Relaxed structures from a DFT study of Ca on Ga's site in GaSb (F-43m)

They can include metastable forms and reference structures, such as a clean host or a free molecule. Learned potentials proposed many of the starting structures, and made any amorphous part.

A periodic cell (CaGa26Sb27, charge -1), relaxed in r2SCAN+rVV10:
54
Lattice="9.157 0 -9.157 0 9.157 -9.157 9.157 9.157 0" pbc="T T T"
Ga 12.05 12.055 -18.285
Ga 15.206 15.21 -18.075
Sb 10.323 10.395 -17.151
Sb 13.615 13.609 -16.794
Sb 16.82 16.842 -16.649
Ga 12.035 9.266 -15.435
Ga 9.189 12.058 -15.421
Ga 12.206 15.231 -15.261
Ga 9.142 6.106 -15.195
Ga 6.098 9.149 -15.185
Ga 15.249 12.212 -15.247
Sb 10.674 13.612 -13.851
Sb 13.637 10.67 -13.833
Sb 10.706 7.675 -13.74
Sb 7.647 10.722 -13.717
Sb 16.789 13.718 -13.712
Sb 13.732 16.765 -13.731
Ga 9.403 15.217 -12.257
Ga 9.174 3.111 -12.168
Ga 6.122 6.106 -12.191
Ga 12.256 6.189 -12.183
Ga 3.127 9.153 -12.204
Ga 9.172 9.174 -12.198
Ga 15.269 9.454 -12.205
Ga 12.225 12.214 -12.221
Ga 6.146 12.269 -12.175
Sb 10.738 4.634 -10.667
Sb 7.646 7.647 -10.668
Sb 4.606 10.726 -10.666
Sb 10.707 10.7 -10.662
Sb 13.758 13.719 -10.679
Sb 13.798 7.692 -10.632
Sb 7.685 13.778 -10.63
Sb 10.821 16.849 -10.633
Sb 16.944 10.794 -10.521
Ga 3.122 6.105 -9.162
Ga 6.141 3.111 -9.134
Ga 9.178 6.121 -9.136
Ga 6.12 9.175 -9.14
Ga 12.252 9.207 -9.102
Ga 9.213 12.231 -9.103
Sb 7.647 4.634 -7.575
Sb 4.578 7.68 -7.604
Sb 10.706 7.658 -7.608
Sb 7.655 10.701 -7.606
Sb 13.787 10.729 -7.58
Sb 10.718 13.795 -7.593
Ga 3.083 3.095 -6.069
Ga 6.134 6.19 -6.057
Ga 9.216 9.208 -6.061
Sb 4.615 4.642 -4.544
Sb 7.687 7.693 -4.515
Sb 10.732 10.73 -4.519
Ca 7.895 7.839 -1.258

A periodic cell (CaGa26Sb27, charge +1), relaxed in r2SCAN+rVV10 with forces of up to 0.13 eV/Å left:
54
Lattice="9.157 0 -9.157 0 9.157 -9.157 9.157 9.157 0" pbc="T T T"
Sb 10.469 10.403 -16.993
Sb 13.617 13.596 -16.816
Sb 16.192 16.639 -16.214
Ga 9.171 12.08 -15.4
Ga 12.159 9.251 -15.318
Ga 15.235 12.219 -15.247
Ga 9.049 6.144 -15.094
Sb 10.66 13.612 -13.842
Sb 13.749 16.671 -13.774
Sb 10.681 7.69 -13.72
Sb 13.727 10.663 -13.745
Sb 7.66 10.806 -13.622
Sb 16.797 13.602 -13.633
Ga 6.152 6.057 -12.165
Ga 12.18 6.136 -12.196
Ga 9.149 9.165 -12.175
Ga 15.298 9.249 -12.171
Ga 12.223 12.219 -12.237
Ga 18.295 12.071 -12.086
Sb 11.214 16.679 -11.23
Sb 10.679 4.549 -10.698
Sb 7.646 7.621 -10.669
Sb 13.705 7.683 -10.694
Sb 10.664 10.745 -10.686
Sb 4.694 10.798 -10.658
Sb 13.825 13.62 -10.681
Sb 7.71 13.961 -10.604
Sb 16.965 10.418 -10.497
Ga 3.206 6.154 -9.259
Ga 12.062 2.909 -9.153
Ga 9.149 6.048 -9.165
Ga 6.145 9.168 -9.161
Ga 12.155 9.164 -9.171
Ga 15.38 12.093 -9.188
Ga 9.15 12.269 -9.156
Ca 9.103 17.002 -9.167
Ga 15.087 6.128 -9.074
Sb 10.653 7.62 -7.662
Sb 13.591 10.819 -7.69
Sb 10.584 13.977 -7.725
Sb 7.618 4.552 -7.633
Sb 4.601 7.688 -7.63
Sb 7.635 10.737 -7.637
Ga 2.971 3.288 -6.179
Ga 12.147 6.046 -6.171
Ga 6.124 6.139 -6.128
Ga 9.155 9.163 -6.146
Ga 5.909 0.404 -5.944
Sb 10.653 10.799 -4.707
Sb 4.57 4.668 -4.588
Sb 7.623 7.685 -4.602
Ga 3.254 0.356 -3.261
Ga 9.25 6.142 -3.215
Ga 6.161 3.275 -2.994

A periodic cell (CaGa26Sb27, net moment 1 μB), relaxed in r2SCAN+rVV10 with forces of up to 0.23 eV/Å left:
54
Lattice="9.157 0 -9.157 0 9.157 -9.157 9.157 9.157 0" pbc="T T T"
Sb 10.466 10.476 -16.949
Sb 13.6 13.604 -16.854
Sb 16.065 16.204 -16.072
Ga 12.171 9.264 -15.332
Ga 15.257 12.251 -15.278
Ga 9.197 6.059 -15.153
Sb 13.738 10.7 -13.773
Sb 10.691 13.708 -13.819
Sb 13.756 16.805 -13.779
Sb 10.704 7.686 -13.742
Sb 7.675 10.776 -13.701
Sb 16.837 13.626 -13.646
Ga 12.227 12.242 -12.251
Ga 6.143 6.112 -12.233
Ga 12.201 6.125 -12.211
Ga 9.156 9.174 -12.208
Ga 15.302 9.277 -12.2
Ga 18.306 12.098 -12.099
Sb 10.926 16.802 -10.91
Sb 10.68 4.578 -10.691
Sb 7.64 7.644 -10.689
Sb 13.735 7.685 -10.715
Sb 10.693 10.725 -10.711
Sb 4.623 10.751 -10.692
Sb 13.801 13.712 -10.726
Sb 7.703 13.847 -10.692
Sb 16.899 10.534 -10.519
Ga 3.158 6.154 -9.254
Ga 12.058 2.91 -9.165
Ga 6.175 3.044 -9.218
Ga 15.12 6.037 -9.197
Ga 9.157 6.105 -9.164
Ga 6.126 9.189 -9.175
Ga 12.197 9.179 -9.172
Ga 9.169 12.245 -9.176
Ca 8.786 17.241 -8.931
Sb 10.678 7.653 -7.655
Sb 7.645 10.728 -7.653
Sb 13.687 10.786 -7.695
Sb 10.689 13.848 -7.719
Sb 7.63 4.592 -7.636
Sb 4.592 7.686 -7.646
Ga 9.208 3.013 -6.202
Ga 12.209 6.105 -6.154
Ga 6.063 0.239 -6.083
Ga 3.035 3.171 -6.14
Ga 6.13 6.17 -6.125
Ga 9.169 9.193 -6.129
Sb 4.592 4.649 -4.601
Sb 7.644 7.69 -4.588
Sb 10.688 10.753 -4.629
Ga 3.162 0.151 -3.169
Ga 9.255 6.162 -3.147
Ga 6.129 3.167 -3.043

A periodic cell (CaGa26Sb27, net moment 1 μB), relaxed in r2SCAN+rVV10 with forces of up to 0.10 eV/Å left:
54
Lattice="9.157 0 -9.157 0 9.157 -9.157 9.157 9.157 0" pbc="T T T"
Ga 11.991 12 -18.28
Sb 10.307 10.347 -17.066
Sb 13.551 13.559 -16.801
Sb 16.316 16.41 -16.235
Ga 12.079 9.285 -15.385
Ga 9.202 12.098 -15.397
Ga 15.24 12.221 -15.244
Ga 9.224 6.071 -15.129
Sb 13.674 10.672 -13.784
Sb 10.65 13.667 -13.814
Sb 13.744 16.791 -13.768
Sb 10.721 7.696 -13.714
Sb 7.664 10.765 -13.686
Sb 16.811 13.674 -13.679
Ga 9.188 3.071 -12.158
Ga 6.14 6.129 -12.216
Ga 12.237 6.155 -12.174
Ga 9.163 9.177 -12.188
Ga 15.292 9.349 -12.177
Ga 12.218 12.238 -12.233
Ga 9.296 15.287 -12.244
Sb 10.945 16.782 -10.797
Sb 10.715 4.605 -10.65
Sb 7.643 7.655 -10.667
Sb 13.774 7.706 -10.653
Sb 4.606 10.739 -10.654
Sb 10.694 10.727 -10.68
Sb 13.757 13.755 -10.711
Sb 16.843 10.797 -10.595
Sb 7.679 13.825 -10.633
Ga 6.132 3.163 -9.169
Ga 3.162 6.136 -9.157
Ga 15.073 5.982 -9.09
Ga 9.17 6.127 -9.138
Ga 6.122 9.182 -9.14
Ga 12.21 9.202 -9.129
Ga 9.18 12.24 -9.124
Sb 13.721 10.8 -7.662
Sb 7.65 4.631 -7.583
Sb 4.593 7.7 -7.585
Sb 10.685 7.67 -7.615
Sb 7.644 10.717 -7.612
Sb 10.706 13.818 -7.645
Ga 3.064 3.146 -6.09
Ga 12.184 6.087 -6.116
Ga 6.156 6.203 -6.058
Ga 9.184 9.208 -6.072
Ga 6.035 0.205 -6.034
Sb 4.61 4.66 -4.563
Sb 10.718 10.75 -4.569
Sb 7.671 7.715 -4.497
Ga 3.162 0.094 -3.114
Ga 6.124 3.148 -3.014
Ca 8.329 8.104 -0.456

A periodic cell (CaGa26Sb27, net moment 1 μB), relaxed in r2SCAN+rVV10 with forces of up to 0.18 eV/Å left:
54
Lattice="9.157 0 -9.157 0 9.157 -9.157 9.157 9.157 0" pbc="T T T"
Sb 10.586 10.638 -16.93
Sb 13.673 13.73 -16.775
Sb 16.493 16.771 -16.586
Ga 12.169 9.294 -15.302
Ga 15.233 12.237 -15.249
Ga 18.193 15.301 -15.199
Sb 10.655 7.697 -13.782
Sb 10.627 13.649 -13.825
Sb 13.752 10.676 -13.717
Sb 7.609 10.751 -13.727
Sb 16.79 13.674 -13.67
Sb 13.702 16.793 -13.702
Ga 12.164 6.174 -12.228
Ga 9.129 9.188 -12.226
Ga 12.208 12.228 -12.237
Ga 15.263 15.237 -12.192
Ga 15.337 9.273 -12.134
Ga 18.256 12.121 -12.101
Sb 11.295 16.308 -11.354
Sb 10.666 4.595 -10.715
Sb 7.622 7.647 -10.696
Sb 13.715 7.69 -10.716
Sb 10.662 10.717 -10.703
Sb 13.883 13.563 -10.662
Sb 4.613 10.8 -10.646
Sb 7.614 13.843 -10.645
Sb 17.081 10.385 -10.487
Ga 3.223 6.005 -9.194
Ga 9.148 6.105 -9.174
Ga 6.105 9.18 -9.178
Ga 12.184 9.18 -9.171
Ga 15.449 12.011 -9.193
Ga 9.134 12.237 -9.181
Ga 12.146 3.081 -9.125
Ga 15.146 6.141 -9.121
Ca 9.706 17.226 -9.075
Sb 7.613 4.573 -7.665
Sb 10.661 7.65 -7.651
Sb 13.689 10.745 -7.659
Sb 10.609 13.844 -7.676
Sb 4.556 7.688 -7.644
Sb 7.61 10.725 -7.637
Ga 9.147 2.993 -6.207
Ga 3.024 3.167 -6.147
Ga 6.098 6.128 -6.143
Ga 12.159 6.116 -6.101
Ga 9.148 9.178 -6.128
Ga 5.972 0.135 -6.011
Sb 4.553 4.656 -4.591
Sb 7.591 7.688 -4.606
Sb 10.637 10.78 -4.639
Ga 9.098 6.072 -3.184
Ga 3.109 0.246 -3.11
Ga 6.112 3.162 -3.054

A periodic cell (CaGa26Sb27, charge -1), relaxed in r2SCAN+rVV10 with forces of up to 0.10 eV/Å left:
54
Lattice="9.157 0 -9.157 0 9.157 -9.157 9.157 9.157 0" pbc="T T T"
Ga 12.03 12.045 -18.275
Ga 15.189 15.213 -18.07
Sb 10.301 10.381 -17.152
Sb 13.594 13.61 -16.794
Sb 16.804 16.826 -16.625
Ga 12.017 9.262 -15.434
Ga 9.178 12.049 -15.426
Ga 12.185 15.23 -15.26
Ga 9.131 6.092 -15.177
Ga 6.085 9.148 -15.175
Ga 15.225 12.21 -15.246
Sb 10.649 13.615 -13.852
Sb 13.611 10.671 -13.832
Sb 10.692 7.672 -13.735
Sb 7.635 10.723 -13.713
Sb 16.769 13.709 -13.707
Sb 13.711 16.763 -13.729
Ga 9.373 15.22 -12.256
Ga 9.162 3.116 -12.164
Ga 6.102 6.102 -12.191
Ga 12.243 6.193 -12.171
Ga 3.107 9.152 -12.206
Ga 9.155 9.169 -12.196
Ga 15.243 9.452 -12.203
Ga 12.197 12.217 -12.223
Ga 6.13 12.266 -12.166
Sb 10.727 4.63 -10.659
Sb 7.631 7.641 -10.666
Sb 4.583 10.723 -10.662
Sb 10.686 10.701 -10.658
Sb 13.73 13.724 -10.68
Sb 13.787 7.697 -10.623
Sb 7.664 13.786 -10.626
Sb 10.804 16.842 -10.636
Sb 16.906 10.811 -10.535
Ga 3.1 6.103 -9.155
Ga 6.115 3.123 -9.133
Ga 9.166 6.121 -9.131
Ga 6.101 9.169 -9.141
Ga 12.236 9.214 -9.097
Ga 9.188 12.232 -9.102
Sb 7.633 4.631 -7.572
Sb 4.56 7.676 -7.601
Sb 10.687 7.667 -7.602
Sb 7.632 10.7 -7.605
Sb 13.778 10.73 -7.574
Sb 10.7 13.787 -7.585
Ga 3.074 3.095 -6.062
Ga 6.121 6.189 -6.051
Ga 9.188 9.211 -6.053
Sb 4.601 4.645 -4.534
Sb 7.662 7.697 -4.503
Sb 10.713 10.732 -4.517
Ca 7.908 7.872 -1.219

A periodic cell (CaGa63Sb64, charge +1), relaxed in r2SCAN+rVV10:
128
Lattice="-12.2093 0 12.2093 0 12.2093 12.2093 -12.2093 12.2093 0" pbc="T T T"
Ga -6.138 3.107 3.046
Ga -9.173 6.189 3.036
Ga -3.208 0.201 3.208
Ga -12.245 9.139 3.159
Sb -4.583 4.596 4.579
Sb -7.627 7.663 4.581
Sb -10.672 10.709 4.584
Sb -13.711 13.797 4.631
Ga -6.106 0.055 6.104
Ga -9.156 3.104 6.073
Ga -3.052 3.108 6.136
Ga -6.105 6.127 6.103
Ga -15.25 9.162 6.121
Ga -9.174 9.162 6.115
Ga -12.213 12.209 6.119
Ga -6.105 12.185 6.107
Sb -7.626 4.596 7.627
Sb -10.688 7.617 7.641
Sb -4.583 7.661 7.626
Sb -13.733 10.686 7.647
Sb -7.646 10.683 7.643
Sb -16.781 13.754 7.635
Sb -10.69 13.751 7.637
Sb -13.736 16.836 7.66
Ga -8.993 0.188 8.993
Ga -6.069 3.108 9.157
Ga -15.25 6.092 9.164
Ga -9.169 6.092 9.169
Ga -3.035 6.192 9.175
Ga -12.209 9.147 9.166
Ga -18.291 9.162 9.166
Ga -6.118 9.162 9.171
Ga -15.255 12.224 9.159
Ga -9.166 12.227 9.163
Ga -12.214 15.283 9.162
Sb -10.685 4.538 10.684
Sb -13.726 7.615 10.691
Sb -7.641 7.617 10.689
Sb -16.767 10.685 10.684
Sb -10.683 10.683 10.683
Sb -4.587 10.709 10.669
Sb -13.729 13.747 10.688
Sb -19.787 13.795 10.7
Sb -7.64 13.752 10.686
Sb -16.754 16.832 10.683
Sb -10.687 16.809 10.683
Sb -13.697 19.934 10.714
Ga -18.256 6.049 12.205
Ga -12.208 6.068 12.208
Ga -15.251 9.147 12.21
Ga -9.167 9.147 12.209
Ga -3.162 9.14 12.245
Ga -21.268 9.153 12.164
Ga -18.296 12.211 12.2
Ga -12.208 12.208 12.208
Ga -6.121 12.212 12.208
Ga -15.255 15.279 12.208
Ga -9.166 15.282 12.21
Ga -18.38 18.244 12.209
Ga -12.211 18.342 12.208
Ca -12.234 23.414 12.237
Ga -21.447 15.182 12.253
Sb -23.016 13.567 13.618
Sb -13.734 4.543 13.734
Sb -16.779 7.619 13.73
Sb -10.692 7.616 13.726
Sb -19.831 10.711 13.742
Sb -13.733 10.684 13.733
Sb -7.646 10.687 13.73
Sb -16.78 13.746 13.73
Sb -10.687 13.747 13.73
Sb -4.631 13.796 13.709
Sb -19.893 16.718 13.739
Sb -13.733 16.808 13.732
Sb -7.663 16.836 13.732
Sb -16.87 19.759 13.74
Sb -10.716 19.929 13.698
Sb -14.224 22.651 14.223
Ga -9.165 6.094 15.249
Ga -18.303 9.167 15.245
Ga -6.122 9.161 15.248
Ga -21.391 12.285 15.233
Ga -24.37 15.194 15.186
Ga -15.249 6.096 15.25
Ga -12.211 9.147 15.251
Ga -15.253 12.224 15.254
Ga -9.159 12.222 15.255
Ga -18.319 15.251 15.27
Ga -12.205 15.281 15.254
Ga -15.27 18.318 15.271
Sb -22.887 16.729 16.739
Sb -13.731 7.621 16.78
Sb -16.775 10.685 16.775
Sb -10.685 10.686 16.766
Sb -19.829 13.713 16.8
Sb -13.728 13.749 16.779
Sb -7.636 13.755 16.778
Sb -16.79 16.778 16.791
Sb -10.68 16.83 16.757
Sb -19.845 19.827 16.774
Sb -16.837 22.877 16.835
Sb -13.74 19.762 16.868
Ga -12.206 6.048 18.255
Ga -15.247 9.166 18.305
Ga -9.167 9.158 18.287
Ga -12.204 12.211 18.296
Ga -21.358 15.254 18.308
Ga -15.269 15.25 18.32
Ga -18.311 18.322 18.312
Ga -12.208 18.247 18.377
Sb -13.744 10.71 19.832
Sb -16.797 13.713 19.832
Sb -10.703 13.793 19.788
Sb -19.832 16.78 19.833
Sb -22.882 19.769 19.765
Sb -16.775 19.829 19.848
Sb -19.788 22.869 19.784
Sb -13.737 16.721 19.89
Ga -12.159 9.154 21.263
Ga -15.23 12.286 21.395
Ga -12.255 15.185 21.445
Ga -18.306 15.255 21.358
Ga -21.355 18.316 21.355
Sb -22.45 22.711 22.449
Sb -16.74 16.729 22.888
Sb -19.767 19.772 22.883
Sb -13.615 13.567 23.018
Ga -15.185 15.193 24.371

A periodic cell (CaGa63Sb64, net moment 1 μB), relaxed in r2SCAN+rVV10:
128
Lattice="-12.2093 0 12.2093 0 12.2093 12.2093 -12.2093 12.2093 0" pbc="T T T"
Ga -6.075 6.072 0.003
Ga -6.123 3.072 3.049
Ga -9.168 6.154 3.042
Ga -3.135 0.168 3.127
Ga -12.162 9.093 3.143
Sb -4.579 4.58 4.575
Sb -7.626 7.648 4.576
Sb -10.656 10.711 4.578
Sb -13.698 13.794 4.599
Ga -6.129 0.013 6.127
Ga -9.158 3.073 6.087
Ga -3.057 3.07 6.119
Ga -6.104 6.108 6.099
Ga -0.008 6.065 6.069
Ga -9.175 9.142 6.109
Ga -15.248 9.162 6.087
Ga -12.214 12.205 6.103
Ga -6.12 12.18 6.106
Sb -7.628 4.584 7.627
Sb -10.694 7.61 7.639
Sb -4.58 7.646 7.622
Sb -13.734 10.684 7.632
Sb -7.65 10.665 7.644
Sb -16.793 13.739 7.63
Sb -10.686 13.74 7.626
Sb -13.746 16.806 7.645
Ga -9.054 0.062 9.052
Ga -6.088 3.075 9.156
Ga -9.167 6.093 9.166
Ga -3.045 6.156 9.166
Ga -18.289 9.144 9.154
Ga -6.112 9.144 9.168
Ga -12.21 9.152 9.158
Ga -15.26 12.215 9.152
Ga -9.163 12.218 9.157
Ga -12.212 15.267 9.152
Sb -10.687 4.551 10.687
Sb -13.733 7.624 10.682
Sb -7.639 7.612 10.691
Sb -16.78 10.685 10.68
Sb -10.683 10.684 10.681
Sb -4.582 10.711 10.654
Sb -13.732 13.739 10.682
Sb -7.631 13.74 10.682
Sb -19.82 13.757 10.681
Sb -16.775 16.806 10.677
Sb -10.684 16.789 10.679
Sb -13.68 19.891 10.671
Ga -12.211 6.087 12.207
Ga -3.151 9.093 12.166
Ga -15.26 9.151 12.205
Ga -9.16 9.152 12.207
Ga -18.315 12.208 12.203
Ga -12.209 12.207 12.209
Ga -6.11 12.205 12.208
Ga -21.451 15.169 12.233
Ga -15.261 15.268 12.204
Ga -9.158 15.268 12.208
Ga -18.396 18.216 12.21
Ga -12.21 18.319 12.206
Ca -12.531 23.59 12.455
Sb -23.018 13.605 13.647
Sb -13.735 4.561 13.731
Sb -16.785 7.628 13.734
Sb -10.685 7.624 13.729
Sb -19.85 10.696 13.73
Sb -13.737 10.681 13.734
Sb -7.635 10.683 13.733
Sb -16.787 13.739 13.729
Sb -10.683 13.74 13.732
Sb -4.606 13.793 13.689
Sb -19.906 16.7 13.731
Sb -13.734 16.793 13.731
Sb -7.65 16.807 13.739
Sb -16.872 19.749 13.7
Sb -10.673 19.887 13.678
Sb -14.38 22.347 14.383
Ga -9.159 6.09 15.247
Ga -18.316 9.171 15.244
Ga -6.092 9.158 15.245
Ga -21.386 12.284 15.222
Ga -24.358 15.236 15.203
Ga -15.254 6.099 15.251
Ga -12.209 9.15 15.256
Ga -15.26 12.216 15.257
Ga -9.153 12.215 15.259
Ga -18.317 15.25 15.27
Ga -12.207 15.268 15.259
Ga -15.26 18.327 15.259
Sb -13.738 7.628 16.784
Sb -16.784 10.682 16.78
Sb -10.683 10.684 16.777
Sb -19.831 13.718 16.796
Sb -13.732 13.739 16.784
Sb -7.631 13.741 16.789
Sb -22.891 16.765 16.765
Sb -16.786 16.788 16.783
Sb -10.677 16.804 16.772
Sb -19.831 19.829 16.76
Sb -16.82 22.927 16.815
Sb -13.701 19.756 16.865
Ga -9.16 9.138 18.282
Ga -15.248 9.171 18.313
Ga -12.207 12.208 18.311
Ga -15.279 15.245 18.313
Ga -21.361 15.256 18.305
Ga -18.314 18.314 18.311
Ga -12.211 18.223 18.384
Sb -13.734 10.697 19.847
Sb -16.81 13.712 19.822
Sb -10.684 13.757 19.818
Sb -19.837 16.78 19.833
Sb -22.883 19.784 19.781
Sb -16.766 19.834 19.826
Sb -19.818 22.855 19.808
Sb -13.74 16.712 19.886
Ga -24.332 21.376 21.296
Ga -15.232 12.286 21.377
Ga -12.234 15.196 21.425
Ga -18.31 15.255 21.355
Ga -21.359 18.309 21.357
Ga -15.253 18.303 21.361
Sb -22.693 22.861 22.693
Sb -16.777 16.772 22.883
Sb -19.786 19.789 22.877
Sb -13.663 13.644 22.983
Ga -21.302 21.374 24.333
Ga -15.218 15.247 24.352

A periodic cell (CaGa63Sb64, charge +1), relaxed in r2SCAN+rVV10:
128
Lattice="-12.2093 0 12.2093 0 12.2093 12.2093 -12.2093 12.2093 0" pbc="T T T"
Ga -6.101 6.102 0.002
Ga -3.126 0.027 3.127
Ga -12.138 9.066 3.12
Sb -4.573 4.576 4.572
Sb -7.626 7.625 4.571
Sb -10.659 10.702 4.574
Sb -13.71 13.744 4.569
Ga -6.138 0 6.137
Ga -3.047 3.041 6.09
Ga -12.184 6.071 6.124
Ga -6.099 6.099 6.099
Ga -0.003 6.103 6.101
Ga -15.249 9.154 6.097
Ga -9.148 9.153 6.094
Ga -12.205 12.202 6.099
Ga -6.102 12.195 6.1
Sb -7.626 4.575 7.626
Sb -10.674 7.629 7.625
Sb -4.572 7.627 7.625
Sb -13.731 10.681 7.63
Sb -7.628 10.678 7.627
Sb -16.786 13.732 7.625
Sb -10.678 13.733 7.626
Sb -13.733 16.776 7.621
Ga -12.191 3.077 9.124
Ga -9.146 6.105 9.146
Ga -6.095 9.154 9.147
Ga -9.151 12.204 9.15
Ga -18.315 15.247 9.147
Ga -15.26 18.296 9.144
Ga -15.253 6.102 9.153
Ga -12.203 9.149 9.151
Ga -18.306 9.152 9.153
Ga -15.259 12.207 9.15
Ga -12.204 15.255 9.15
Sb -13.711 19.825 10.65
Sb -10.676 4.588 10.675
Sb -13.732 7.629 10.68
Sb -7.626 7.63 10.675
Sb -16.784 10.682 10.681
Sb -10.678 10.678 10.678
Sb -4.574 10.702 10.657
Sb -19.841 13.727 10.676
Sb -13.731 13.731 10.68
Sb -7.626 13.732 10.677
Sb -16.789 16.773 10.673
Sb -10.679 16.784 10.678
Ga -3.119 9.066 12.137
Ga -9.125 3.077 12.19
Ga -12.208 6.098 12.206
Ga -6.126 6.07 12.183
Ga -9.152 9.149 12.204
Ga -15.259 9.151 12.205
Ga -18.315 12.203 12.206
Ga -12.205 12.2 12.205
Ga -6.098 12.202 12.204
Ga -15.26 15.252 12.204
Ga -9.151 15.253 12.202
Ga -12.205 18.307 12.206
Ca -12.496 24.238 12.495
Sb -13.732 4.572 13.731
Sb -16.785 7.63 13.735
Sb -10.682 7.629 13.731
Sb -19.847 10.677 13.726
Sb -13.734 10.679 13.734
Sb -7.63 10.681 13.73
Sb -16.785 13.729 13.732
Sb -10.68 13.73 13.731
Sb -4.566 13.743 13.709
Sb -19.832 16.792 13.737
Sb -13.731 16.778 13.729
Sb -7.619 16.771 13.731
Sb -16.833 19.784 13.724
Sb -10.65 19.824 13.712
Sb -22.776 13.845 13.805
Sb -14.149 22.445 14.149
Ga -6.096 9.154 15.247
Ga -15.25 18.307 15.249
Ga -15.253 6.101 15.253
Ga -9.153 6.102 15.252
Ga -18.314 9.158 15.251
Ga -12.205 9.152 15.258
Ga -21.327 12.246 15.259
Ga -15.261 12.203 15.261
Ga -9.15 12.206 15.259
Ga -6.089 15.248 15.256
Ga -24.369 15.294 15.267
Ga -18.308 15.256 15.252
Ga -12.204 15.254 15.259
Ga -9.141 18.293 15.256
Sb -13.735 7.63 16.785
Sb -16.787 10.677 16.785
Sb -10.681 10.683 16.784
Sb -19.812 13.736 16.807
Sb -13.732 13.73 16.784
Sb -7.625 13.732 16.786
Sb -22.883 16.814 16.813
Sb -16.783 16.785 16.782
Sb -10.673 16.773 16.788
Sb -19.836 19.839 16.781
Sb -13.726 19.783 16.833
Sb -16.848 22.888 16.847
Ga -15.252 9.158 18.313
Ga -9.152 9.151 18.303
Ga -12.207 12.204 18.314
Ga -9.148 15.247 18.315
Ga -21.358 15.257 18.306
Ga -15.253 15.255 18.307
Ga -18.305 18.311 18.306
Sb -13.727 10.677 19.845
Sb -16.808 13.735 19.809
Sb -10.677 13.727 19.841
Sb -19.836 16.786 19.836
Sb -13.738 16.792 19.83
Sb -22.885 19.815 19.814
Sb -16.782 19.84 19.837
Sb -19.848 22.881 19.847
Ga -15.259 12.245 21.325
Ga -24.361 21.353 21.335
Ga -18.306 15.256 21.356
Ga -21.358 18.309 21.358
Ga -21.366 24.387 21.365
Sb -13.805 13.845 22.774
Sb -16.814 16.812 22.882
Sb -19.815 19.815 22.886
Sb -22.861 22.853 22.858
Ga -15.266 15.294 24.368
Ga -21.338 21.353 24.361

A periodic cell (CaGa63Sb64, charge -1), relaxed in r2SCAN+rVV10:
128
Lattice="-12.2093 0 12.2093 0 12.2093 12.2093 -12.2093 12.2093 0" pbc="T T T"
Ga -6.09 3.054 3.059
Ga -9.155 6.119 3.057
Ga -15.295 12.175 3.118
Sb -4.569 4.593 4.591
Sb -7.624 7.649 4.586
Sb -10.678 10.693 4.552
Sb -13.736 13.744 4.57
Ga -0.022 6.023 6.03
Ga -6.169 12.193 6.043
Ga -9.152 3.054 6.121
Ga -6.099 6.119 6.111
Ga -9.173 9.171 6.101
Ga -12.219 12.194 6.083
Ga -9.178 15.235 6.063
Ga -15.257 15.254 6.108
Sb -7.62 4.593 7.641
Sb -10.69 7.628 7.628
Sb -4.567 7.646 7.643
Sb -13.739 10.679 7.628
Sb -7.63 10.678 7.638
Sb -16.795 13.726 7.625
Sb -10.694 13.722 7.622
Sb -13.741 16.787 7.641
Ga -21.303 12.177 9.127
Ga -12.218 3.091 9.157
Ga -9.152 6.119 9.165
Ga -12.215 9.152 9.156
Ga -6.07 9.184 9.175
Ga -15.266 12.201 9.153
Ga -9.158 12.211 9.157
Ga -18.31 15.256 9.162
Ga -12.206 15.252 9.155
Ga -6.123 15.269 9.155
Ga -15.246 18.338 9.173
Ga -9.144 18.286 9.153
Sb -10.657 4.576 10.689
Sb -13.733 7.627 10.686
Sb -7.618 7.65 10.683
Sb -16.791 10.681 10.681
Sb -10.684 10.682 10.683
Sb -4.537 10.71 10.715
Sb -19.848 13.745 10.683
Sb -13.737 13.732 10.683
Sb -7.63 13.732 10.692
Sb -16.779 16.789 10.679
Sb -10.685 16.782 10.689
Sb -13.712 19.866 10.709
Ca -1.263 10.903 10.955
Ga -15.267 3.093 12.203
Ga -6.183 6.02 12.19
Ga -12.214 6.082 12.205
Ga -15.264 9.153 12.204
Ga -9.158 9.156 12.216
Ga -18.336 12.195 12.2
Ga -12.209 12.206 12.21
Ga -6.085 12.23 12.237
Ga -15.265 15.253 12.214
Ga -9.149 15.264 12.221
Ga -12.188 18.321 12.233
Ga -6.098 18.299 12.202
Ga -21.507 15.112 12.263
Ga -15.332 21.297 12.433
Sb -23.201 13.457 13.427
Sb -16.792 7.629 13.729
Sb -10.69 7.625 13.729
Sb -19.867 10.694 13.742
Sb -13.736 10.682 13.736
Sb -7.63 10.689 13.738
Sb -16.796 13.722 13.727
Sb -10.682 13.735 13.739
Sb -19.92 16.702 13.697
Sb -13.731 16.781 13.736
Sb -7.623 16.794 13.748
Sb -10.677 19.868 13.746
Sb -13.731 4.578 13.762
Sb -4.547 13.743 13.756
Sb -16.896 19.725 13.77
Sb -13.727 22.909 13.871
Ga -21.519 12.292 15.11
Ga -24.366 15.114 15.121
Ga -18.319 9.172 15.247
Ga -18.356 15.232 15.242
Ga -21.393 18.258 15.237
Ga -15.255 6.119 15.267
Ga -12.203 9.156 15.262
Ga -15.262 12.21 15.263
Ga -9.15 12.215 15.271
Ga -12.2 15.263 15.273
Ga -15.27 18.28 15.279
Ga -18.347 21.343 15.274
Ga -12.243 21.33 15.317
Sb -19.914 13.692 16.716
Sb -22.936 16.705 16.71
Sb -13.737 7.651 16.802
Sb -16.783 10.679 16.791
Sb -10.683 10.689 16.791
Sb -13.728 13.731 16.792
Sb -7.623 13.744 16.797
Sb -16.818 16.756 16.771
Sb -10.672 16.793 16.797
Sb -19.867 19.795 16.765
Sb -13.749 19.799 16.818
Sb -16.822 22.863 16.809
Ga -15.244 9.185 18.35
Ga -12.183 12.229 18.337
Ga -15.266 15.268 18.299
Ga -18.325 18.292 18.307
Ga -12.217 18.295 18.326
Ga -21.358 21.345 18.286
Ga -15.271 21.347 18.323
Ga -18.319 24.401 18.312
Sb -22.864 19.729 19.738
Sb -16.874 13.758 19.757
Sb -19.863 16.759 19.815
Sb -13.742 16.785 19.835
Sb -16.795 19.818 19.839
Sb -19.822 22.864 19.811
Sb -13.707 10.711 19.885
Sb -10.664 13.744 19.875
Ga -15.289 12.449 21.342
Ga -24.199 21.303 21.303
Ga -15.262 18.306 21.368
Ga -18.31 21.349 21.363
Sb -16.797 16.787 22.888
Sb -19.819 19.806 22.885
Sb -22.765 22.92 22.909
Sb -13.651 13.84 22.983
Ga -21.321 21.338 24.391
